Simulation summary

DFT-PBEsol run on AlW3 (Immm, orthorhombic) finished: calculated band gap = 0.00 eV
r²SCAN+SOC run on Ti3Mo2Al (P4/mmm, tetragonal), at 12 gigapascals finished: calculated band gap = 0.00 eV
r²SCAN0 run on GaAl2Bi3 (P3m1), on the lattice of GaAl2Sb3 finished: calculated band gap = 1.00 eV
hybrid DFT (HSE06) run on γ-MoNi3, ε_biax = +2.4% in the (010) plane finished: calculated band gap = 0.00 eV
DFT-PBEsol run on SrZrIrAl (F-43m, cubic) finished: calculated band gap = 0.58 eV
hybrid DFT (HSE06) run on Ge2HfSiO8 (Pmmm) finished: calculated band gap = 3.55 eV
DFT-PBEsol run on Rb2SrSn2Se4 (C2/m, monoclinic), at the lattice parameters of Rb2SrSn2S4 finished: calculated band gap = 0.60 eV
hybrid DFT (HSE06) run on AuPt5 (C2/m), at 16 GPa finished: calculated band gap = 0.00 eV
DFT (r2SCAN) run on lead manganese tungstate (Pb2MnWO6) (P2_1/c, monoclinic) (remark: not the ground state) finished: calculated band gap = 0.85 eV
HSE12 run on CaLaPt2Si4 (Amm2, orthorhombic) finished: calculated band gap = 0.00 eV
CAM-B3LYP run on monoclinic tetrathiafulvalene (C6H4S4), at 1.5 gigapascals finished: calculated band gap = 4.96 eV
evGW@r²SCAN run on Sc6TeO12 (R-3, rhombohedral), at 4 gigapascals finished: calculated band gap = 6.93 eV
DFT (LDA) run on Mo3C2 (Cmcm) finished: calculated band gap = 0.00 eV [measured: Mo3C2 (complex hexagonal, P63/mmc): band gap 0 eV (a metal, no gap)]
HSE12s run on Mn3Sn (P6_3/mmc, hexagonal), at 6 gigapascals finished: calculated band gap = 0.00 eV
WC run on Y3PtAg2 (P4/mmm, tetragonal) finished: calculated band gap = 0.00 eV
DFT (r2SCAN) run on Zr3Pd4As4 (I-42m) finished: calculated band gap = 0.65 eV
hybrid DFT (HSE06) run on silicon dioxide (SiO2) (P2_12_12_1, orthorhombic), +2% biaxial strain in (010), no Poisson relaxation finished: calculated band gap = 7.45 eV [measured: unstrained SiO2 (phase not stated): band gap 9.0 eV (indirect)]
MN12-SX run on C4H8N3O4P (P1), at 4.5 GPa finished: calculated band gap = 4.50 eV
HSE06+D3(BJ) run on hafnium pentatelluride (HfTe5) (Cmcm, orthorhombic), ε_[100] = -3%, uniaxial finished: calculated band gap = 0.00 eV [measured: unstrained HfTe5 (Cmcm): band gap 0.02 eV (single crystal, Arrhenius fit of resistance)]
hybrid DFT (HSE06) run on Ti6Ga2O (Fm-3m) finished: calculated band gap = 0.40 eV
hybrid DFT (HSE06) run on RuCu3Al5 (I-4m2) finished: calculated band gap = 0.00 eV
r²SCAN0 run on Cu4Cd2SnSiS2Se6 (Cm, monoclinic), ε_[001] = +2%, uniaxial finished: calculated band gap = 2.07 eV
hybrid DFT (HSE06) run on K5AgO2Se (P4/mmm, tetragonal) finished: calculated band gap = 2.78 eV
DFT (r2SCAN) run on HfCoSi (Pnma, orthorhombic), ε_biax = -2% in the (010) plane finished: calculated band gap = 0.00 eV
hybrid DFT (HSE06) run on InAl5SbAs5 (P3m1, trigonal), at 2 gigapascals finished: calculated band gap = 1.40 eV
PBE0 run on SnPtS4 (P-4m2, tetragonal) finished: calculated band gap = 2.99 eV
GW (G₀W₀@PBE) run on half-Heusler TiCoSb (F-43m) finished: calculated band gap = 1.44 eV
SOGGA run on Pb2Bi2S5 (P3m1), P3m1 order with 36% unlike pairs (remark: doubtful: the gap is so narrow that the bands may be crossed or inverted) finished: calculated band gap = 0.10 eV
hybrid DFT (HSE06) run on silver(I) arsenate (Ag3AsO4) (R3c, rhombohedral) (remark: doubtful) finished: calculated band gap = 1.29 eV [measured: Ag3AsO4 (P-43n): band gap 1.55 eV (powder, diffuse reflectance)]
B1WC run on TlH2N (P2_1/m, monoclinic), ε_biax = +0.5% in the (001) plane finished: calculated band gap = 1.49 eV
hybrid DFT (HSE06) run on Ba3SrGe2O8 (Amm2, orthorhombic), shear strain of +4.5% between the [100] and [010] directions finished: calculated band gap = 4.27 eV
hybrid DFT (HSE06) run on Cs3K3Bi2 (P3m1), on the lattice of Cs3Rb3Bi2 finished: calculated band gap = 0.32 eV